Crystal, Symmetry, System, lab value, Method, Remark, Highest phonon wavenumber at q = 0 (without LO–TO splitting) [cm^-1]
YRh3C, No. 221, [111] axis strained uniaxially by +1.5%, -, GGA-PBEsol, without LO-TO splitting, 382
InN, No. 216, "ε = +2% along [111], all other strain components zero", "InN (F-43m): highest zone-centre phonon 457 cm⁻¹ (film, Raman scattering)", GGA-PBE, without LO-TO splitting, 425
ordered AlSb0.25As0.75, No. 156, -, -, LDA, without LO-TO splitting, 382
β-GaS, P63/mmc, "-2.25% biaxial strain in the (0001) plane, other dimensions held", "unstrained GaS (β, P63/mmc): highest zone-centre phonon 359.9 cm⁻¹ (298 K, A1g mode, Raman)", MACE-MPA-0+D3(BJ) (machine-learned potential), without LO-TO splitting, 373